Crystal & Symmetry & Case & Theory & Remark & Cell volume per atom [A^3/atom] & experiment \\
\hline
InP & - & 8 GPa & DFT (PBE) & - & 24 & InP (F-43m) at ambient pressure: volume 25.03 Å³/atom (diffraction) \\
NiPtSi$_4$ & #166 & - & r2SCAN meta-GGA & - & 15 & - \\
ceria (CeO2) & Fm-3m & +0.75% biaxial strain in the (001) plane & r2SCAN meta-GGA & - & 14 & unstrained CeO2 (Fm-3m): volume 13.19 Å³/atom (295 K, diffraction) \\
AsBrCa$_2$ & #166 & - & PET-OMAD-S (machine-learned potential) & - & 27 & - \\
BaCd2P2 & P-3m1 & - & PET-OMAD-S (machine-learned potential) & - & 25 & - \\
antifluorite Li$_2$O & - & 9 GPa & PET-MAD-S 1.6 (machine-learned potential) & - & 7 & Li2O (Fm-3m) at ambient pressure: volume 8.26 Å³/atom (diffraction) \\
HgSe$_2$Zn & #156 & - & DFT (PBE) & - & 27 & - \\
B2 ScCu & Pm-3m & - & PET-MAD-S 1.6 (machine-learned potential) & - & 17 & volume 17.26 Å³/atom (diffraction) \\
CNNbTi & #123 & - & DFT (PBEsol) & - & 10 & - \\
SeZn & - & - & PW91 & - & 24 & volume 22.76 Å³/atom (diffraction) \\
AsGa & - & 2 GPa & Tersoff (force field) & - & 22 & AsGa (F-43m) at ambient pressure: volume 22.59 Å³/atom (diffraction) \\
YScIn2N4 & I-4m2 & - & PET-OMat-S (machine-learned potential) & - & 13 & - \\
wurtzite AsIn & - & - & DFT-LDA & - & 27 & AsIn (F-43m): volume 27.79 Å³/atom (diffraction) \\
MgCuO2 & #115 & - & DFT (PBEsol) & - & 11 & - \\
InN$_2$Sc & #156 & biaxial ε$_∥$ = -2%, (0001) plane & PET-MAD-S 1.6 (machine-learned potential) & - & 15 & - \\
beta-AlCo & - & - & DFT-LDA & - & 11 & - \\
HNa & #225 & - & DFT-LDA & - & 13 & volume 14.53 Å³/atom (diffraction) \\
AgAl$_5$MoW & #123 & - & DFT (PBE) & - & 16 & - \\
tetragonal perovskite O$_3$PbTi & - & biaxial ε$_∥$ = +0.8%, (001) plane & PW91+SOC & doubtful: it relaxed to a cell whose proportions differ from the given one's by over 8% & 14 & unstrained O3PbTi (P4mm): volume 12.67 Å³/atom (158 K, diffraction) \\
Al & Fm-3m & - & DFT (PBE) & - & 16 & volume 16.60 Å³/atom (diffraction) \\
HfPt$_2$Sn & #225 & - & r2SCAN meta-GGA & - & 18 & - \\
InAlPSb & P3m1 & - & PET-OMAD-S (machine-learned potential) & - & 27 & - \\
AlAs & - & - & DFT (PBEsol) & - & 23 & volume 22.67 Å³/atom (diffraction) \\
MgO & - & - & PBEsol+D3(BJ) & - & 9 & volume 9.34 Å³/atom (296 K, diffraction) \\
NaSbTe2 & R-3m & - & DFT (PBEsol) & - & 31 & - \\
rock-salt LaP & #225 & - & PET-OMAD-S (machine-learned potential) & - & 27 & volume 27.34 Å³/atom (diffraction) \\
N$_2$NbZr & #129 & - & DFT (PBEsol) & - & 11 & - \\
rock-salt AsSc & - & - & r2SCAN meta-GGA & - & 21 & volume 20.39 Å³/atom (diffraction) \\
hexagonal Rb$_3$Sb & #194 & - & DFT-LDA & - & 44 & - \\
cubic BaF$_2$ & - & - & vdW-DF & - & 20 & volume 19.86 Å³/atom (diffraction) \\
tetragonal GeO$_2$ & - & biaxial ε$_∥$ = +1%, (001) plane & DFT (PBEsol) & - & 10 & unstrained GeO2 (P42/mnm): volume 9.20 Å³/atom (diffraction) \\
WMoIrCu & Pmm2 & - & DFT (PBEsol) & - & 14 & - \\